First-principles data

When Ba2TiSnO6 (barium titanium tin oxide) in P4/mmm (-1.5% equibiaxial strain in (001)) is calculated with DFT-PBE, the unit cell dimension a is 5.716 Å, the unit-cell parameter c is 4.171 Å, the D_calc is 6.546 g/cc, the mean nearest-neighbour distance is 2.179 Å, the minimum distance from Sn to its nearest neighbors is 2.077 Å and the maximum first-shell bond length around tin is 2.086 Å. We ran r²SCAN+D4 on γ-GaSe in R3m and found that its atomic volume is 24.8 A^3/atom. Experimentally, GaSe (P63/mmc) has a volume of 24.24 Å³/atom (diffraction). When TiV2NbO8 (titanium vanadium niobium oxide) in Cmmm (uniaxial strain ∥ [100]: -1%) is calculated with DFT-PBE, the maximum first-shell bond length around oxygen is 2.013 Å and the average transverse strain is 0.143 %. We ran GW (G₀W₀@PBE) on InTe (indium telluride) in P-6m2 and found that its theoretical smallest valence-to-conduction band gap at the same k-point is 0.704 eV. Experiment gives InTe (I4/mcm) a band gap of 0.22 eV (polycrystal, optical absorption). When CuFe7C2 in P4/mmm is calculated with DFT (LDA), the DOS at EF is 0.540 states/eV per atom, the spin polarization near the Fermi level is -24.47 % and the highest spin magnetic moment among all atomic sites is 2.950 Bohr magnetons. When ScTaO4 (scandium tantalum oxide) in P21/c is calculated with SevenNet-0 (machine-learned potential), the lowest zone-centre optic mode frequency (negative when imaginary) is 70.13 1/cm. We ran DFT-r2SCAN on YInN2 in P4/mmm (+1% biaxial strain in the (001) plane) and found that its DOS at EF is 0.008 states/eV per atom, its E(ε) − E(0) is 2.481 meV/atom and its mean biaxial stress (tension positive) is 3.072 GPa. We ran HSE06@PBE on YInSi2O7 in C2 (-3% uniaxial strain along [001], other dimensions held) and found that its theoretical band gap is 5.40 eV. We ran DFT-PBE on KScF4 (potassium scandium fluoride) in I-4m2 (with the lattice vectors of KGaF4) and found that its mean nearest-neighbour distance is 2.058 Å and its ⟨d⟩ from the Sc site to its 4 NNs is 1.918 Å. When SbBN2 in Pmmn (at 1.5 GPa) is calculated with rev-vdW-DF2, the average DOS within approximately ±0.2 eV of the Fermi level is 0.270 states/eV per atom. We ran DFT-PBE on intermetallic CoAg3 in P-6m2 ((0001) plane strained biaxially by +2%, remaining dimensions unchanged) and found that its mean nearest-neighbour distance is 2.792 Å, its minimum distance from Ag to its nearest neighbors is 2.762 Å and its maximum first-shell bond length around silver is 2.994 Å. When TaNb3P4 in Pmm2 (+1.2% biaxial strain in the (010) plane) is calculated with DFT-r2SCAN, the maximum first-shell bond length around tantalum is 2.549 Å and the εzz (z normal to the (010) plane) is -0.944 %. When intermetallic SrTiPt2Ga2 in Imm2 is calculated with DFT-PBEsol, the average DOS within approximately ±0.2 eV of the Fermi level is 0.672 states/eV per atom. We ran DFT-PBE on ZrNbCN in R3m and found that its formation energy per atom is -1.12 eV atom⁻¹. We ran DFT-PBE on a 2D slab of TiTe2 (titanium telluride) (with the lattice vectors of MoTe2) and found that its E_vac − EF is 4.52 eV. When BaTaPO2 in P4/mmm is calculated with DFT-PBEsol, the average DOS within approximately ±0.2 eV of the Fermi level is 0.210 states/eV per atom, the G_VRH is 81.75 GPa, the modulus of elasticity (Hill average) is 205.7 GPa, the elastic stiffness c11 is 286.1 GPa, the elastic stiffness c12 is 136.2 GPa and the elastic stiffness c13 is 44.11 GPa. When intermetallic Ti6ZnSn in P-6m2 (-1% equibiaxial strain in (11-20)) is calculated with DFT-PBEsol, the εzz (z normal to the (11-20) plane) is 0.991 %. We ran PET-OMat-S+D3(BJ) (machine-learned potential) on Ga4TeSe3 in P3m1 and found that its lowest zone-centre optic mode frequency (negative when imaginary) is 19.06 1/cm. When CeCu2Ge2 in I4/mmm (+2.25% biaxial strain in the (001) plane) is calculated with DFT (LDA) (remark: doubtful), the average DOS within approximately ±0.2 eV of the Fermi level is 1.390 states/eV per atom and the spin polarization near the Fermi level is 70.64 %. We ran DFT-r2SCAN on SrBr2 (strontium bromide) in P42/mnm (with the lattice vectors of CaBr2) and found that its mean nearest-neighbour distance is 2.882 Å and its ⟨d⟩ from the Sr site to its 6 NNs is 2.906 Å. When InGaSSe in P-6m2 (+0.75% biaxial strain in the (0001) plane) is calculated with HSE06@PBE, the theoretical smallest valence-to-conduction band gap at the same k-point is 1.122 eV. When TiNbGe4 in F222 (-4.5% biaxial strain in the (001) plane, other dimensions held) is calculated with DFT-PBEsol, the average DOS within approximately ±0.2 eV of the Fermi level is 0.300 states/eV per atom, the E(ε) − E(0) is 68.52 meV/atom and the mean biaxial stress (tension positive) is -17.01 GPa. When EuIn2Si2 in P4mm (+1.2% uniaxial strain along [001]) is calculated with DFT-PBEsol, the magnetization M is 1.38 Bohr magnetons per atom. When rock-salt VC in Fm-3m (+1.6% equibiaxial strain in (001)) is calculated with PET-MAD-S 1.6 (machine-learned potential), the atomic volume is 9.1 A^3/atom. Experiment gives unstrained VC (Fm-3m) a volume of 9.14 Å³/atom (diffraction). We ran SevenNet-0 (machine-learned potential) on HfZr2TiO8 (hafnium zirconium titanium oxide) in P-4m2 and found that its atomic volume is 11.2 A^3/atom. We ran r²SCAN+rVV10 on PbSe (lead selenide) in I4/mmm and found that its atomic volume is 29.0 A^3/atom. Measurements on PbSe (Fm-3m) find a volume of 28.45 Å³/atom (120 K, diffraction). When InAl2P3 in P3m1 is calculated with DFT-HSE06, the theoretical band gap is 1.97 eV. When In5P4Sb in R3m (-1% equibiaxial strain in (0001)) is calculated with DFT-PBEsol, the εzz (z normal to the (0001) plane) is 0.622 %. When eskolaite (Cr2O3) (-1% equibiaxial strain in (10-10)) is calculated with DFT-r2SCAN, the highest spin magnetic moment among all atomic sites is 2.788 Bohr magnetons, the E(ε) − E(0) is 2.539 meV/atom and the mean biaxial stress (tension positive) is -3.905 GPa. In experiments on unstrained Cr2O3 (R-3c), the ordered moment is 2.8 μB (for Cr, 4.2 K). We ran DFT (LDA) on CdSn2CuO4 in Imm2 (remark: doubtful: it includes the strain energy of another functional's geometry) and found that its formation energy per atom is -1.07 eV atom⁻¹. When AsSb3SeTe5 in Cm is calculated with DFT (LDA), the atomic volume is 29.0 A^3/atom. When Nb3Cr3C4 in P4mm (at 2.5 GPa) is calculated with PET-OMat-S (machine-learned potential), the atomic volume is 11.5 A^3/atom.